Formula; Symmetry; Case; Theory; Remark; Result; measured
hexagonal Zr6GeSb2 (10-10) surface; P-62m; t_film = 13.0 Å; r²SCAN+SOC; -; work function 3.74 eV; -
Ni2InTe; Pbcm; (100) surface, 7.9 Å film; GGA-PBEsol; -; work function 4.51 eV; -
trigonal Pt2AgSe3; P-3m1; neutral selenium antisite on the platinum site (Se_Pt) (6-fold site), 36-atom simulation cell; mBEEF; -; calculated gap between filled and empty levels 0.000 eV; -
orthorhombic Ba2VN3; Cmce; phosphorus substitutional on nitrogen (P_N) (site 2 of 3), 1/12 substitution; r²SCAN; -; "calculated widest gap near the Fermi level 1.536 eV; calculated gap between filled and empty levels 1.536 eV"; -
rock-salt ScS; Fm-3m; K substituting for Sc, 1 in 16; r²SCAN; doubtful; substitution energy 1.40 eV; -
tetragonal Ta4Pt (100) surface; I4/m; t_film = 3.5 Å; r²SCAN; -; work function 3.70 eV; -
tetragonal NpOI; P4/nmm; -; r²SCAN+D3(BJ); -; volume 24.7 Å³ per atom; volume = 25.14 Å³/atom (diffraction)
tetragonal ordered RuGe0.5Sn0.5; P4/mmm; -; TM; -; density of states within about 0.4 eV of the Fermi level 0.302 states/eV per atom; -